Computed values

Compound & Symmetry & Case & Theory & Remark & Result & expt. \\
\hline
BaSn4Sb2 & R-3m, no. 166 & neutral tin vacancy (V_Sn) (10-fold site), 28-atom simulation cell & optB86b-vdW & doubtful & density of states within about 0.4 eV of the Fermi energy 0.455 states/eV per atom & - \\
Ir2CoZn & - & slab cut parallel to the (110) plane, ~8 Å thick, outermost Co replaced by Ni & DFT-LDA & - & net magnetization 0.2 μB per atom & - \\
Ba2Lu2O5 & P4/mmm & Cl substituting for O (6-fold site), 1 in 20 & TM & doubtful & cell spin magnetic moment 0.111 μB; maximum local spin moment 0.011 μB & - \\
Y2ZrP3 & I4/mmm, no. 139 & - & GGA-PBEsol & - & computed bandgap energy 0.0 eV & - \\
Y4TeSe2 & R-3m, no. 166 & - & r²SCAN & - & unit cell dimension a 4.061 Å; lattice parameter c 40.35 Å & - \\
Ba3Zn4Si4 & Immm, no. 71 & neutral zinc self-interstitial (Zn_i), 33-atom cell, chemical potentials of the pure elements & r²SCAN & - & defect formation energy 1.3 eV & - \\
SnPt2S2Se4 & P3m1, no. 156 & neutral sulfur antisite on the platinum site (S_Pt) (next to 6 Se), 36-atom cell, chemical potentials of the pure elements & PET-MAD-S 1.6+D3(BJ) (machine-learned potential) & - & defect formation energy 2.5 eV & - \\
Ca3PbGe2O8 & C2, no. 5 & - & GGA-PBEsol & - & bulk modulus 92 GPa & - \\
stannite copper zinc germanium sulfide & I-42m, no. 121 & cobalt substituting for zinc (Co_Zn), 1-in-4 replacement & GGA-PBEsol & - & computed energy gap between occupied and unoccupied states 0.000 eV & - \\
AgIn3Sb2Te2 & P-4m2, no. 115 & neutral indium antisite on the tellurium site (In_Te), 32-atom simulation cell & r²SCAN & - & average outward displacement of the defect's nearest neighbors 0.050 Å; maximum atomic displacement in the host lattice 0.355 Å & - \\
RuAl2 & Fddd & - & GW (G0W0 from r2SCAN) & - & computed largest energy gap near the Fermi level 0.967 eV; computed energy gap between occupied and unoccupied states 0.967 eV & band gap 0.3 eV (polycrystal, 95% dense, Arrhenius fit of resistivity above 500 K) \\
Sr2AsPF2 & Pm, no. 6 & - & RPA@r2SCAN & - & SrAsF–SrPF mixing energy (Cmcm endmembers as reference) 5.519 meV atom⁻¹ & - \\
Sc2Rh6B & Fm-3m, no. 225 & (111) surface plane, 18.3-Å-thick slab & MS1 & doubtful: it includes the strain energy of another functional's geometry & surface energy σ 2.3 J/m² & - \\
CoNiCu2 & R3m, no. 160 & (11-20) surface plane, 6.2-Å-thick slab & HSE & - & computed bandgap energy 0.0 eV & - \\
RbMnSe2 & I-4m2, no. 119 & (100) surface plane, 7.9-Å-thick slab & r²SCAN & - & vacuum work function 4.6 eV & - \\
Ruddlesden-Popper Ba2ZrO4 & I4/mmm & P substituting for O (next to 2 Zr), 1 in 20 & HSEsol & - & cell spin magnetic moment 1 μB; maximum local spin moment 0.473 μB & - \\
ScSbNi2O6 & R3, no. 146 & germanium substituting for nickel (Ge_Ni) (site 2 of 2), 1-in-8 replacement & GGA-PBEsol & - & substitution energy 0.5 eV & - \\
Cu2CdSnSe2Te2 & Fmm2, no. 42 & - & r²SCAN & - & density of states within about 0.4 eV of the Fermi energy 0.122 states/eV per atom & - \\
YAuSi & P-62m, no. 189 & (10-10) surface plane, 18.0-Å-thick slab & PET-OMat-S (machine-learned potential) & - & surface energy σ 1.3 J/m² & - \\
WPd2 & Immm & neutral Pd-on-W antisite, 27-atom cell, Pd-rich & rVV10 & doubtful: it includes the strain energy of another functional's geometry & defect formation energy 0.1 eV & - \\
LaIrRhSb2 & P4/nmm, no. 129 & neutral antimony vacancy (V_Sb) (5-fold site), 30-atom simulation cell & r²SCAN & - & average outward displacement of the defect's nearest neighbors -0.223 Å; maximum atomic displacement in the host lattice 0.276 Å & - \\
MgGa12 & Im-3, no. 204 & neutral magnesium antisite on the gallium site (Mg_Ga), 26-atom simulation cell, Mg-rich chemical potentials & HSE & doubtful: it includes the strain energy of another functional's geometry & defect formation energy -0.1 eV & - \\
La6ZrO12 & R-3, no. 148 & - & vdW-DF2 & - & density of states within about 0.4 eV of the Fermi energy 1.083 states/eV per atom & - \\
Ta4CrRh & P2/m, no. 10 & - & r²SCAN & - & density of states within about 0.4 eV of the Fermi energy 0.595 states/eV per atom & - \\